Crystal, Space group, System, Functional, Calculated band gap [eV], measured
ordered Sn0.5Ge0.5O2, "Cmmm, no. 65", +0.5% biaxial strain in the (001) plane, PBE0@PBE, 3.4, -
K4ZnAsP, R3m, -, PBE0@PBE, 2.1, -
Ga2InO6Sc, "P-3m1, no. 164", +2% biaxial strain in the (0001) plane, HSE06, 3.6, -
GaP, "P-6m2, no. 187", -, revPBE, 0.0, "GaP (phase not stated): band gap 2.35 eV (indirect (X valley), Varshni Eg at 0 K)"
NSc, "Fm-3m, no. 225", on the lattice of InN, HSE06, 1.1, unstrained NSc (Fm-3m): band gap 0.9 eV
alpha-quartz GeO2, "P3_221, no. 154", -0.75% biaxial strain in the (11-20) plane, PBE0@PBE, 5.8, "unstrained GeO2 (hexagonal, quartz type, P3121): band gap 6.6 eV"
P2TeO8, C2/m, -, PBE+D3(BJ), 1.0, -
beta-Li2O4S, -, -3% uniaxial strain along [010], PBE+D3(BJ), 6.2, -
In2S3, R-3c, -, GLLB-SC, 1.3, "In2S3 (I41/amd): band gap 2.12 eV (powder, optical characterisation)"
O4ScTa, "Cmmm, no. 65", -3% biaxial strain in the (100) plane, GW (G0W0@PBE), 4.1, -
Ba2ClF2I, "P4mm, no. 99", +1% uniaxial strain along [110], r2SCAN, 5.0, -
RuW2NbO8, Cmmm, at 3 GPa, PBE, 0.0, -
ordered In0.5Al0.5N, "P3m1, no. 156", -1% uniaxial strain along [0001], GW (G0W0@PBE), 1.9, "In0.5Al0.5N (alloy, wurtzite, P63mc): optical gap 2.56 eV (film, sputtered on sapphire, degenerate n-type 10^20-10^21 cm-3, Burstein-Moss shifted)"
GeSSb2Te3, -, "2D form, +3% uniaxial strain in its plane, at right angles to a shortest lattice vector", HSE03, 0.4, -
BaO8PbW2, "I-4, no. 82", -, HSE06@PBE, 5.0, -
ordered CdSe0.25Te0.75, "Pmm2, no. 25", -3% biaxial strain in the (100) plane, HSE06@PBE, 1.2, -
PbS4Sn, "P3m1, no. 156", -, r2SCAN, 0.8, -
AgLi, "P4/mmm, no. 123", -, LDA, 0.0, -
Mo3NbS8, "P-6m2, no. 187", -, r2SCAN+D3(BJ), 0.0, -
NNa2PPb, "P4/mmm, no. 123", -, LDA (VWN), 0.0, -
ordered Hf0.25Zr0.75O2, "Pmm2, no. 25", +2.4% biaxial strain in the (100) plane, r2SCAN, 4.7, -
Cu3TeS3Cl, R3m, -, HSEsol, 1.7, -
LiO3Os, "R-3c, no. 167", -, LAK, 0.0, -
Ni6S2Sb, "I4mm, no. 107", -, PBE, 0.0, -